DFT results

DFT (PBEsol) gives LaCuZn2Al in Imm2, orthorhombic a mean density of states in a window of roughly ±0.2 eV centred on EF of 0.737 states/eV per atom, a G_VRH of 28.20 GPa, a VRH Young's modulus of 76.08 GPa, a Drude plasma energy ħω_p averaged over directions of 4.654 eV, a mean ρ0 × λ over crystal directions of 11.84 10⁻¹⁶ Ω m² and a Poisson's ratio (Voigt–Reuss–Hill average) of 0.349. PET-OMAD-S (machine-learned potential) predicts that AlGaPN in I-4m2, tetragonal has a maximum zone-centre phonon frequency ω_max of the modelled cell of 482.7 cm-1. PET-OMat-S (machine-learned potential) predicts that Sm2ZnGa in P4/mmm, tetragonal has a volume per atom of 24.3 Å^3/atom. DFT (PBEsol) predicts that Ca3N2 in P-3m1, trigonal (+2.4% biaxial strain in the (10-10) plane) has a lowest optical phonon frequency at Γ (imaginary shown as negative) of 105.6 cm-1. PET-OMAD-S (machine-learned potential) gives ZrV2CuN in P4/mmm, tetragonal (on the lattice of ZrTi2CuN) a lowest optical phonon frequency at Γ (imaginary shown as negative) of 100.2 cm-1. PET-OMAD-S (machine-learned potential) predicts that GeSiO4 in P2/c, monoclinic has a B0 of 267 GPa. HISS predicts that tetragonal Cu2HgI4 has a volume per atom of 33.7 Å^3/atom. In the lab, it shows a volume of 32.45 Å³/atom (diffraction). r²SCAN+SOC gives CaMgPd2Zn in I-4m2, tetragonal a mean density of states in a window of roughly ±0.2 eV centred on EF of 0.342 states/eV per atom. hybrid DFT (HSE06) gives Fe2IrZn in P4/mmm, tetragonal a mean density of states in a window of roughly ±0.2 eV centred on EF of 0.285 states/eV per atom, a spin polarisation in the vicinity of the Fermi level of -45.80 % and a maximum spin magnetic moment on a single atom of 3.281 Bohr magnetons. DFT (PBEsol) predicts that Na2CdGeSe2S2 in C2 has a density of 4.222 g/cc, a mean distance to the closest neighbouring atom of 2.498 Å, an a of 9.538 Å, a b-axis lattice constant of 7.501 Å, a c-axis length of 6.570 Å and an angle β between the conventional lattice vectors a and c of 130.7 °. r²SCAN+D3(BJ)+SOC predicts that Y4LiZn in P4/mmm has a volume per atom of 26.7 Å^3/atom. SOGGA gives AuGaI4 in I-4, tetragonal a calculated minimum direct energy gap of 1.800 eV. LDA (VWN) gives HfAg in P2_1/m, monoclinic (on the lattice of HfPd) a mean density of states in a window of roughly ±0.2 eV centred on EF of 0.997 states/eV per atom and an average Fermi velocity of 2.645 10⁵ m/s. DFT (r2SCAN) gives CaMo2O5 in P21/m a volume per atom of 12.9 Å^3/atom. DFT (PBEsol) predicts that Sr2OPo in P4/nmm, tetragonal (remark: without LO-TO splitting) has an ω_max(Γ) of 382 cm-1. DFT (PBEsol) gives MgScTi in I4mm, tetragonal (remark: without LO-TO splitting) an ω_max(Γ) of 255 cm-1. r²SCAN0 predicts that SnSi9 in Imm2 (remark: doubtful) has a calculated minimum direct energy gap of 1.628 eV. hybrid DFT (HSE06) predicts that LuTaSe4 in P2/c (-1% uniaxial strain along [010]) has an a of 6.489 Å, a b-axis lattice constant of 6.873 Å, a c-axis length of 6.752 Å, a density of 7.622 g/cc, a mean distance to the closest neighbouring atom of 2.561 Å and a min. Lu–1NN distance of 2.846 Å. hybrid DFT (HSE06) gives PdCuAl2 in Fm-3m a mean density of states in a window of roughly ±0.2 eV centred on EF of 0.167 states/eV per atom and an average Fermi velocity of 14.63 10⁵ m/s. DFT (r2SCAN) predicts that ZrTe2 in C2/m, monoclinic has a volume per atom of 32.0 Å^3/atom. PET-OMat-S (machine-learned potential) gives Ca6AgAuSn4 in I4/mmm, tetragonal an elastic stiffness constant C44 of 24.11 GPa, a Poisson's ratio (Voigt–Reuss–Hill average) of 0.307, a polycrystalline longitudinal sound velocity of 3.370 km s⁻¹, a polycrystalline transverse sound velocity of 1.779 km s⁻¹ and a Debye temperature derived from elastic moduli of 196.8 K. DFT (r2SCAN) predicts that BaCa3Zn2 in P4mm, tetragonal has an elastic stiffness constant C44 of 12.63 GPa, a Poisson's ratio (Voigt–Reuss–Hill average) of 0.233, a polycrystalline longitudinal sound velocity of 3.602 km s⁻¹, a polycrystalline transverse sound velocity of 2.125 km s⁻¹ and a Debye temperature derived from elastic moduli of 218.5 K. hybrid DFT (HSE06) gives Zr2TiVN4 in P3m1 a calculated Eg of 0.00 eV. TM predicts that NaAgTe in Cmme, orthorhombic has an electron band mass of 0.40 m_0. DFT (r2SCAN) gives Mg6TeS5 in P31m, trigonal an electron band mass of 0.27 m_0. MACE-MPA-0 (machine-learned potential) gives In3BN3P in P3m1, trigonal (+1% biaxial strain in the (11-20) plane) a lowest optical phonon frequency at Γ (imaginary shown as negative) of 47.70 cm-1. hybrid DFT (HSE06) predicts that CsAg2Cl3 in Immm, orthorhombic (on the lattice of RbAg2Cl3) has a calculated Eg of 3.02 eV. DFT (PBEsol) gives BaCuIn in P-6m2, hexagonal a Debye temperature derived from elastic moduli of 149.2 K. DFT (PBEsol) predicts that Ga6AsSb5 in P3m1, trigonal (remark: without LO-TO splitting) has an ω_max(Γ) of 247 cm-1. OFR2 gives AgCu5Sn2 in Amm2, orthorhombic (remark: doubtful: it includes the strain energy of another functional's geometry) a formation enthalpy of 0.06 eV/atom. DFT-LDA gives HgZn4Te5 in I-4m2, tetragonal (+2.4% shear strain between [100] and [001]) an E_strain of 1.586 meV per atom and a tangential stress of 0.746 GPa. AM05 predicts that Pb2HgSeTe2 in P1 (remark: doubtful: it includes the strain energy of another functional's geometry) has a formation enthalpy of -0.29 eV/atom.